Experiment gives LiNiO2 (R-3m) a formation enthalpy of -593.2 kJ/mol, or -1.537 eV/atom (powder, 298 K, high-temperature oxide melt drop solution calorimetry). When LiNiO₂ (Pmmn) is calculated with r²SCAN+U, the E_f is -1.50 eV per atom.
We ran r²SCAN+rVV10 on RuPtSb₆ (C2/m) and found that its E_f is -0.34 eV per atom.
When SbPS₄ (C2) is calculated with r²SCAN+rVV10, the E_f is -0.25 eV per atom.
When CaSc₃O₃N (Pm-3m) is calculated with DFT (r2SCAN), the E_f is -2.92 eV per atom.
In the lab, FeO (Fm-3m) shows a formation enthalpy of -272 kJ/mol (powder, tabulated thermochemical value). When FeO (Immm) is calculated with r²SCAN+U, the E_f is -1.41 eV per atom.
When WMo3S8 (R3m) is calculated with HSE06+D3, the E_f is -0.96 eV per atom.
We ran hybrid DFT (HSE06) on Cu2Ti3Nb2O12 (P-1) (no spin) and found that its E_f is -2.58 eV per atom.
When Cs₁₂Cu₅V₆O₂₄ (C2/m) is calculated with r²SCAN+U, the E_f is -2.05 eV per atom.